First-principles data

compound  space group  system  theory  remark  highest Γ-point phonon frequency [cm-1]  observed
4H-SiC  -  -2% uniaxial strain along [0001]  PBEsol  without LO-TO splitting  938  unstrained SiC (3-layer polytype, F-43m): highest zone-centre phonon 795 cm⁻¹ (Raman)
PtMn2  Immm  -  PET-OMat-S (machine-learned potential)  not the ground state; without LO-TO splitting  283  -